Computed values

O6 Se1 W1 [#225] | DFT (LDA) | volume: 12.4 Å³ per atom
ordered InTe$_{0.5}$Se$_{0.5}$ [#123], at 1.5 GPa | DFT (LDA) | volume: 24.1 Å³ per atom
MgGeN2 [P3m1], at 6 GPa | DFT-PBEsol | volume: 11.5 Å³ per atom
β′-AgZn [Pm-3m] | DFT-PBEsol | volume: 15.1 Å³ per atom; vs observed: volume = 15.72 Å³/atom (diffraction)
PbZrO3 [P4mm], +0.75% biaxial strain in the (001) plane | DFT-PBEsol | volume: 14.5 Å³ per atom; vs observed: unstrained PbZrO3 (Pbam): volume = 14.27 Å³/atom (100 K, diffraction)
Al1 As5 Ga5 Sb1 [#156] | DFT-r2SCAN | volume: 23.8 Å³ per atom
Ag2 Co4 Ni1 Pt1 [#123] | DFT-PBEsol | volume: 12.7 Å³ per atom
As2 Ge2 S1 Te4 [#8] | DFT-PBE | volume: 28.9 Å³ per atom
B2 C1 Eu1 [#55] | PBE+U | volume: 12.1 Å³ per atom
rock-salt HfB [Fm-3m] | DFT-r2SCAN | volume: 14.0 Å³ per atom
aluminum orthoniobate (AlNbO$_4$) [#115], at 6 GPa | DFT-PBE | volume: 9.7 Å³ per atom
As2 Pd2 Sr1 [#139] | PET-MAD-S 1.6 (machine-learned potential) | volume: 19.9 Å³ per atom